DFT results

Calculations on rhombohedral In2GaAlS6 in R3, rhombohedral with MACE-MPA-0 (machine-learned potential) yield a bulk modulus B of 71 GPa.

With GGA-PBE, we obtain for Co3Pd in P-6m2 a magnetic moment of 1.37 μB per atom.

Calculations on cubic Sc3SnN in Pm-3m, cubic with GGA-PBE yield a DOS within ~0.2 eV of E_F of 0.613 states/eV per atom, a Hill shear modulus of 75.93 GPa, an isotropic Young's modulus in the Voigt–Reuss–Hill (VRH) scheme of 184.3 GPa, a second-order elastic constant C11 of 206.7 GPa, a second-order elastic constant C12 of 57.74 GPa and a second-order elastic constant C44 of 76.93 GPa.

Calculations on rhombohedral YIn2AlO6 in R3, rhombohedral with SCAN yield a theoretical band gap E_g of 2.94 eV.

Calculations on α-Zr in P63/mmc with TPSS yield a cell volume per atom of 23.0 Å3/atom. Measurements on it find a volume of 23.28 Å³/atom (diffraction).

Calculations on orthorhombic Hf3GeO8 in Amm2, orthorhombic with GGA-PBEsol yield a cell volume per atom of 10.6 Å3/atom.

Calculations on triclinic Li3InAs2Mo2O14 in P-1, triclinic with MACE-MPA-0 (machine-learned potential) yield a Hill shear modulus of 33.57 GPa, an isotropic Young's modulus in the Voigt–Reuss–Hill (VRH) scheme of 86.26 GPa, an isotropic Poisson ratio (VRH) of 0.285, a longitudinal wave velocity of the polycrystalline aggregate of 5.157 km s⁻¹, an isotropic aggregate V_S of 2.828 km s⁻¹ and a Debye temperature from elastic constants of 403.3 K.

With GGA-PBE, we obtain for tetragonal Ba2FeNbO6 (BFN) in P4/mmm, tetragonal (+3% equibiaxial strain in (001)) a lattice strain perpendicular to the (001) planes of -3.042 %.

With HSE, we obtain for cubic germanium monotelluride a theoretical band gap E_g of 0.49 eV. When GeTe (distorted rock salt, R3m) is measured, the band gap is 0.6 eV.

With PET-OMat-S (machine-learned potential), we obtain for WMoNi2 in Pmm2 (+0.8% biaxial strain in the (100) plane) a cell volume per atom of 13.3 Å3/atom.

With r²SCAN, we obtain for α-Sr2VO4 in I4/mmm (remark: doubtful: it includes the strain energy of another functional's geometry) a formation enthalpy of -3.04 eV atom⁻¹.

With optB88-vdW, we obtain for hexagonal Hf6AlSiC4 in P-6m2, hexagonal a formation enthalpy of -1.01 eV atom⁻¹.

With PBE+D3, we obtain for Ga2NAs in P3m1 (+1% biaxial strain in the (10-10) plane) a DOS within ~0.2 eV of E_F of 0.151 states/eV per atom, a Fermi velocity averaged over the Fermi surface of 3.926 10⁵ m/s, an elastic strain energy of 1.903 meV/atom and a mean in-plane stress (negative in compression) of 1.657 GPa.

With PBE+U, we obtain for orthorhombic Mg3Fe9O16 in C222, orthorhombic a magnetic moment of 0.14 μB per atom.

Calculations on tetragonal Nb2SiN in P4/mmm, tetragonal with r²SCAN yield a formation enthalpy of -0.24 eV atom⁻¹.

With PBE+U, we obtain for Sr5V2CrO10 in Cm a cell length a of 7.818 Å, a b-axis lattice constant of 7.754 Å, a c-axis length of 9.475 Å and a conventional unit-cell parameter β of 114.2 °.

With GLLB-SC, we obtain for tetragonal BaSrHf2O6 in P4/mmm, tetragonal a conduction-band effective mass of 0.56 m_e.

Calculations on alpha-silicon nitride in P31c, trigonal with AM05 yield a conduction-band effective mass of 0.69 m_e. Measurements on Si3N4 (amorphous) find an electron mass of 0.5 m_e (film, approximate value).

With GGA-PBEsol, we obtain for Cd3Mn2Te5 in R-3m (spins alternating (10-10) planes) a magnetic moment of 0.00 μB per atom.

With PBE+D4, we obtain for hexagonal ZnSiN2 (zinc silicon nitride) in P-6m2, hexagonal (at a pressure of 6 GPa) a DOS within ~0.2 eV of E_F of 0.259 states/eV per atom and a Fermi velocity averaged over the Fermi surface of 5.320 10⁵ m/s.

Calculations on Ag3Sn in Pm-3m with r²SCAN yield a DOS within ~0.2 eV of E_F of 0.289 states/eV per atom and a Fermi velocity averaged over the Fermi surface of 12.11 10⁵ m/s.

With LDA, we obtain for NiSi2 in Fm-3m (+1.5% uniaxial strain along [001]) (remark: without LO-TO splitting) a highest Γ-point phonon frequency of 342 1/cm.

With GFN1-xTB (tight binding), we obtain for monoclinic Ni4GeSi3 in Pm, monoclinic (+1.5% equibiaxial strain in (001)) (remark: doubtful: it relaxed to a cell whose proportions differ from the given one's by over 8%) a cell volume per atom of 14.0 Å3/atom.

With r²SCAN, we obtain for a free-standing 2D crystal of InGaSe2 (biaxial strain ε_∥ = +0.75%) (remark: doubtful) an ionization potential (IP) of 6.22 eV.